First-principles data

Formula & Symmetry & Case & Method & Remark & Result & experiment \\
\hline
rubidium copper bromide Rb$_2$CuBr$_7$ & I4/mmm & - & HSE06 & - & atomic volume 35.8 Å^3/atom & - \\
Al2SSeTe & P1 & P1 order with 52% unlike pairs & r2SCAN & - & median ħω of optical transitions 5.851 eV; energy relative to the Cm ordering -12.09 meV/atom & - \\
Ti3Si2GeN8 & Cm & at 10 GPa & r2SCAN & - & atomic volume 9.6 Å^3/atom & - \\
BiSbU & P4/nmm & +2.4% (001) biaxial strain & HISS & - & total magnetic moment per atom 0.00 μB per atom & - \\
magnesium copper nitride Mg$_3$CuN & Pm$\bar{3}$m & - & PBEsol & - & bulk modulus B$_0$ 82 GPa & - \\
intermetallic Fe$_4$Ni$_3$Pt$_2$ & Imm2 & - & MACE-MPA-0 (machine-learned potential) & - & bulk modulus B$_0$ 188 GPa & - \\
intermetallic W$_3$Co$_2$Al$_3$ & P$\bar{6}$2m & lattice parameters set to Ti$_3$Co$_2$Al$_3$ values & r2SCAN+rVV10 & - & DOS near E$_F$ (about ±0.2 eV) 0.743 states/eV per atom & - \\
PbSrInSbO6 & F-43m & - & WC & - & electron effective mass m* 0.23 m0 & - \\
cadmium manganese selenide CdMnSe$_2$ & Cm & -0.8% (001) biaxial strain & r2SCAN & doubtful & directionally averaged hole effective mass (harmonic mean) 0.439 m0 & - \\
LaMg$_2$O$_6$Sb & R3 & - & LAK & - & electron effective mass m* 0.47 m0 & - \\
intermetallic Cu$_5$Zn$_4$In & P4/mmm & +1.6% [110] uniaxial strain, lateral dimensions fixed & r2SCAN+SOC & - & DOS near E$_F$ (about ±0.2 eV) 0.224 states/eV per atom & - \\
aluminum selenide Al$_2$Se$_3$ & I4$_1$md & - & WC & - & electron effective mass m* 0.32 m0 & - \\
As$_3$Mn$_4$Ru$_8$Sb & Pm$\bar{3}$m & uniaxially strained by -0.75% along [001] & PBEsol & - & atomic volume 13.5 Å^3/atom & - \\
GeSe$_2$ & I$\bar{4}$2d & +0.8% (001) biaxial strain & HSE06 & - & theoretical direct gap E$_g$,dir 2.813 eV; directionally averaged hole effective mass (harmonic mean) 0.523 m0; strain energy E$_s$ 0.178 meV/atom; mean in-plane stress (negative in compression) 0.126 GPa & unstrained GeSe2 (P21/c): band gap 2.5 eV (crystalline) \\
GeSe$_6$Sn$_2$ & - & 2D sheet & r2SCAN & - & cell length a 3.761 Å; lattice parameter b 19.55 Å; nearest-neighbor distance averaged over all atoms 2.634 Å; distance between the outermost atomic planes 3.197 Å; minimum first-shell coordination distance d$_{min}$ of Sn 2.691 Å; first-shell Sn bond distance (max.) 2.727 Å & - \\
SrLaPSe & R3m & - & mTASK & - & theoretical direct gap E$_g$,dir 2.493 eV & - \\
intermetallic ScAgCu$_4$ & F$\bar{4}$3m & - & HISS & - & theoretical bandgap energy 0.00 eV & - \\
calcium chromium phosphide Ca$_2$CrP$_3$ & P$\bar{1}$ & -1% (001) biaxial strain & r2SCAN & - & DOS near E$_F$ (about ±0.4 eV) 0.387 states/eV per atom; strain energy E$_s$ 1.065 meV/atom; mean in-plane stress (negative in compression) -0.832 GPa & - \\
niobium sulfide NbS & Fm$\bar{3}$m & - & MS-PBEl & - & atomic volume 15.9 Å^3/atom & NbS (P-6m2): volume 15.55 Å³/atom (diffraction) \\
rubidium silver hafnium selenide Rb$_2$Ag$_2$HfSe$_4$ & C222 & lattice parameters set to Rb$_2$Ag$_2$HfS$_4$ values & evGW0@PBEsol & - & theoretical direct gap E$_g$,dir 3.124 eV & - \\
orthorhombic AgInS$_2$ & - & - & PBEsol & - & atomic volume 23.9 Å^3/atom & volume 24.22 Å³/atom (diffraction) \\
intermetallic NbMnNi$_2$ & I4/mmm & parallel magnetic moments & HSE06 & - & theoretical bandgap energy 0.00 eV & - \\
iron nickel sulfide FeNi$_3$S$_4$ & P$\bar{4}$3m & +3% (001) biaxial strain & PBEsol & - & strain energy E$_s$ 9.999 meV/atom; mean in-plane stress (negative in compression) 3.460 GPa & - \\
Re6CoNi & P-6m2 & - & MACE-MPA-0 (machine-learned potential) & - & c$_{44}$ 94.36 GPa; Poisson's ratio (Hill) 0.345; longitudinal sound speed in the polycrystalline material 5.130 km s⁻¹; transverse sound velocity v$_t$ of the polycrystalline aggregate 2.494 km s⁻¹; elastic-constant Debye temperature T$_D$ 345.6 K & - \\